First-principles data

## Bi₂STe₂ (P2/m, monoclinic)
LDA results
volume: 30 Å³/atom
lab value: Bi2STe2 (R-3m): volume 32.29 Å³/atom (diffraction)

## Zn2Pb2As3P (C2)
r2SCAN results
formation energy: -0.1 eV/atom

## Cl₆InMgV (P312, trigonal)
vdW-DF2 results
magnetic moment: 0.2 μB/atom

## NiAs-type IrSn (P63/mmc), +1.5% biaxial strain in the (11-20) plane
PET-OMAD-S (machine-learned potential) results
energy relative to the unstrained cell: 4.576 meV/atom
mean in-plane stress, positive in tension: 2.452 GPa

## ScCuSe2 (R-3m)
r2SCAN results
volume: 25 Å³/atom

## C₂GeO₄ (C2/c, monoclinic)
LDA results
hole mass (harmonic mean over directions): 1.627 m_e

## Al₃AsInPSb₂ (I2₁2₁2₁, orthorhombic)
r2SCAN results
volume: 27 Å³/atom

## Co₂HfPd₂Zn₂Zr (P4̄m2, tetragonal)
r2SCAN results
density of states within about 0.2 eV of the Fermi level: 0.588 states/eV per atom

## Ni2Ge3 (C2/c)
PET-OMat-S (machine-learned potential) results
remark: without LO-TO splitting
highest zone-center phonon: 282 cm-1

## ordered Mg₀.₂₅Hg₀.₇₅Se (Pc, monoclinic), uniaxially strained by +1% along [001]
PET-OMAD-S (machine-learned potential) results
volume: 28 Å³/atom

## HfLiPd₂ (Fm3̄m, cubic)
HSE06 results
bulk modulus: 122 GPa

## Mo₂S₆W, freestanding sheet, +1.5% equibiaxial in-plane strain
rev-vdW-DF2 results
ionization potential: 5.9 eV

## Ga₂Hf₂IrMn₂Rh (P4̄m2, tetragonal)
r2SCAN results
density: 11.85 g/cm³
mean distance to the nearest neighbour: 2.734 Å
lattice constant a: 4.470 Å
lattice constant c: 6.322 Å
mean distance from the Mn site to its 8 nearest neighbours: 2.738 Å

## LiAu5 (P2/m)
r2SCAN results
density of states within about 0.2 eV of the Fermi level: 0.246 states/eV per atom

## ordered Ta₂Se₀.₂₅S₀.₇₅ (I4mm, tetragonal), pressurized to 6 GPa
rev-vdW-DF2 results
reflectance at 589 nm: 53.19 %
refractive index at 589 nm: 3.119
extinction coefficient at 589 nm: 3.112
refractive index at 193 nm: 1.963
extinction coefficient at 193 nm: 2.640

## W3MoSe4Te4 (Pm), +1.5% biaxial strain in the (001) plane
r2SCAN+rVV10 results
density of states within about 0.4 eV of the Fermi level: 0.260 states/eV per atom

## TiCo2 (C2/m)
PBEsol results
density of states within about 0.2 eV of the Fermi level: 1.053 states/eV per atom
spin polarisation near the Fermi level: -0.56 %
shear modulus (Hill average): 89.07 GPa
Young's modulus (Hill average): 234.4 GPa
Poisson's ratio (Hill average): 0.316
longitudinal speed of sound in a polycrystal: 6.447 km/s

## ScPt2Cd (P4/mmm)
PBEsol results
remark: doubtful: differences from other cells or methods may come from unequal k-meshes, smearings or other settings
shear modulus (Hill average): 51.42 GPa
Young's modulus (Hill average): 139.7 GPa
elastic constant C11: 204.4 GPa
elastic constant C12: 129.2 GPa
elastic constant C13: 145.8 GPa
elastic constant C33: 233.2 GPa

## AlC₂Nb₂Ti (P6₃/mmc, hexagonal), at the lattice parameters of TiMo₂AlC₂
MACE-MPA-0 (machine-learned potential) results
elastic constant C44: 186.8 GPa
Poisson's ratio (Hill average): 0.288
longitudinal speed of sound in a polycrystal: 8.992 km/s
transverse speed of sound in a polycrystal: 4.904 km/s
elastic Debye temperature: 708.7 K

## ordered Sr₀.₈Ca₀.₂Te (R3̄m, rhombohedral), at the lattice parameters of Ba₄CaTe₅
PBEsol results
electron effective mass: 0.38 m_e

## AlGaN₃Sc (P3m1, trigonal)
LDA results
formation energy: -1.4 eV/atom

## W4S2Se5Te (P3m1)
GFN1-xTB (tight binding) results
shear modulus (Hill average): 45.44 GPa
Young's modulus (Hill average): 110.0 GPa
elastic constant C11: 198.2 GPa
elastic constant C12: 19.62 GPa
elastic constant C13: 16.07 GPa

## Ag₉Cu (P4/m, tetragonal)
PBEsol results
formation energy: 0.0 eV/atom

## ordered PtSe₀.₁₂₅S₀.₈₇₅ (P1, triclinic), uniaxially strained by +1.6% along [010]
PBEsol results
calculated smallest direct gap: 0.231 eV